First-principles data

nickeline (nickel arsenide) by GGA-PBEsol => ρλ along the c-axis 7.690 10⁻¹⁶ Ω m²
zinc-blende BP (space group F-43m), +1.2% biaxial strain in the (001) plane by GGA-PBEsol (remark: without LO-TO splitting) => highest optical phonon frequency at Γ 798 cm⁻¹; vs measured: unstrained BP (zinc blende, F-43m): highest zone-centre phonon 794 cm⁻¹ (300 K, Raman scattering)
LuBi<sub>2</sub>O<sub>4</sub>Cl (space group #123) by GGA-PBEsol => incompressibility 81 GPa
LaAlGe (space group I41md), at 1.5 GPa by GGA-PBEsol => a-axis lattice constant 4.279 Å, lattice constant c 14.68 Å, calculated density 5.895 g/cm^3, mean NN distance 2.712 Å, minimum first-shell coordination distance d<sub>min</sub> of Al 2.445 Å, d<sub>max</sub> from Al to its first coordination shell 2.465 Å; vs measured: LaAlGe (LaPtSi-type tetragonal, I41md) at ambient pressure: a = 4.334, c = 14.81 Å (single crystal, 250 K, single-crystal x-ray diffraction)
titanium diselenide (space group #141) by GFN1-xTB (tight binding) (remark: doubtful: it relaxed to a cell whose proportions differ from the given one's by over 8%) => cell volume per atom 22.8 Å³/atom; vs measured: TiSe2 (P-3m1): volume 21.80 Å³/atom (diffraction)
TiB2 (space group P6/mmm), on the lattice of ZrB2 by GGA-PBEsol => ρλ along the c-axis 26.68 10⁻¹⁶ Ω m²
NaInO2 (space group R-3m) by DFT-LDA => cell volume per atom 11.9 Å³/atom
Ba2N (space group R-3m), +3% biaxial strain in the (0001) plane by GGA-PBEsol (remark: without LO-TO splitting) => highest optical phonon frequency at Γ 302 cm⁻¹
4H hexagonal elemental silver, -4.5% (0001) biaxial strain, out-of-plane dimension fixed by r²SCAN => DOS near E<sub>F</sub> (about ±0.2 eV) 0.250 states/eV per atom, mean carrier speed at the Fermi energy 14.80 10⁵ m/s, Drude plasma energy ħω_p averaged over directions 9.542 eV, Drude ħω_p (ab-plane component) 9.616 eV, Drude ħω_p (c-axis component) 9.392 eV, orientation-averaged ρλ product 8.154 10⁻¹⁶ Ω m²; vs measured: unstrained Ag (Fm-3m): plasma energy 8.9 eV (Drude fit to optical data), plasma energy 9.2 eV (Drude plasma energy), plasma energy 9.1 eV (Drude model parameter)
B1 scandium monoselenide by r²SCAN => DOS near E<sub>F</sub> (about ±0.2 eV) 0.605 states/eV per atom, mean carrier speed at the Fermi energy 6.627 10⁵ m/s, Drude plasma energy ħω_p averaged over directions 5.981 eV, orientation-averaged ρλ product 9.699 10⁻¹⁶ Ω m²
zinc-blende AlAs (space group F-43m) by GGA-PBEsol => effective mass of electrons 0.31 mₑ; vs measured: electron mass 0.35 m_e (zincblende, X minimum)
TiSiC<sub>2</sub> (space group #156), +2.25% [11-20] uniaxial strain by r²SCAN => a-axis lattice constant 3.245 Å, lattice constant c 5.090 Å, calculated density 3.530 g/cm^3, mean NN distance 1.914 Å, minimum first-shell coordination distance d<sub>min</sub> of Ti 1.972 Å, d<sub>max</sub> from Ti to its first coordination shell 2.117 Å
hafnon (hafnium orthosilicate) by GGA-PBE => cell volume per atom 11.1 Å³/atom; vs measured: volume 10.73 Å³/atom (diffraction)
BaSr (space group #221) by GGA-PBEsol => computed E<sub>gap</sub> 0.00 eV
potassium metal (space group #229), P = 2 GPa by PBE+D3(BJ) => cell volume per atom 51.8 Å³/atom; vs measured: K (Im-3m) at ambient pressure: volume 71.77 Å³/atom (66 K, diffraction)
NaLi2As (space group Fm-3m) by DFT-LDA => directionally averaged hole effective mass (harmonic mean) 0.273 mₑ, modulus of rigidity (Hill average) 30.05 GPa, Young's modulus (Voigt–Reuss–Hill average) 72.00 GPa, elastic stiffness coefficient c<sub>11</sub> 69.83 GPa, elastic stiffness coefficient c<sub>12</sub> 24.67 GPa